Li1 Lu1 O2 (R-3m) by DFT-HSE06 (remark: without LO-TO splitting) → highest optical phonon frequency at Γ 524 cm-1
ilmenite-type sodium niobium oxide by DFT-r2SCAN (remark: without LO-TO splitting) → highest optical phonon frequency at Γ 795 cm-1
Mg1 N6 Zr4 (C2/m) by DFT-HSE06 (remark: without LO-TO splitting) → highest optical phonon frequency at Γ 716 cm-1
B2 Fe1 O4 (I-4) by r²SCAN+U (remark: without LO-TO splitting) → highest optical phonon frequency at Γ 985 cm-1
Cu3 Ge1 Na6 O12 Ti2 (C2/m) by r²SCAN+U (remark: without LO-TO splitting) → highest optical phonon frequency at Γ 645 cm-1
Sr3WO6 (Cc) by r²SCANh (remark: without LO-TO splitting) → highest optical phonon frequency at Γ 852 cm-1
Na2Si2O5 (Pbcn) by DFT-r2SCAN (remark: without LO-TO splitting) → highest optical phonon frequency at Γ 1245 cm-1
Pb3WO6 (R3) by DFT-HSE06 (remark: without LO-TO splitting) → highest optical phonon frequency at Γ 827 cm-1
cubic barium titanium oxide by DFT-HSE06 (remark: without LO-TO splitting) → highest optical phonon frequency at Γ 478 cm-1; vs experiment: BaTiO3 (tetragonal perovskite, P4mm): highest zone-centre phonon = 520 cm⁻¹ (powder, 300 K, Raman spectroscopy)
BaZr2Ti4O13 (C2/m) by r²SCANh (remark: without LO-TO splitting) → highest optical phonon frequency at Γ 979 cm-1
KNbO3 (Cc) by DFT-r2SCAN (remark: without LO-TO splitting) → highest optical phonon frequency at Γ 855 cm-1; vs experiment: KNbO3 (orthorhombic perovskite, Amm2): highest zone-centre phonon = 602 cm⁻¹ (ceramic, 300 K, Raman scattering)
BeGaAsTe (R3m) by r²SCAN+rVV10 (remark: without LO-TO splitting) → highest optical phonon frequency at Γ 534 cm-1
Be1 P2 Si1 (Pna21) by DFT-r2SCAN (remark: without LO-TO splitting) → highest optical phonon frequency at Γ 606 cm-1
Ba2 O7 Zn5 (Pmn21) by DFT-r2SCAN (remark: without LO-TO splitting) → highest optical phonon frequency at Γ 663 cm-1
KNbO2 (P63/mmc) by r²SCANh (remark: without LO-TO splitting) → highest optical phonon frequency at Γ 690 cm-1
K1 Na5 O8 P2 (P21) by DFT-r2SCAN (remark: without LO-TO splitting) → highest optical phonon frequency at Γ 1073 cm-1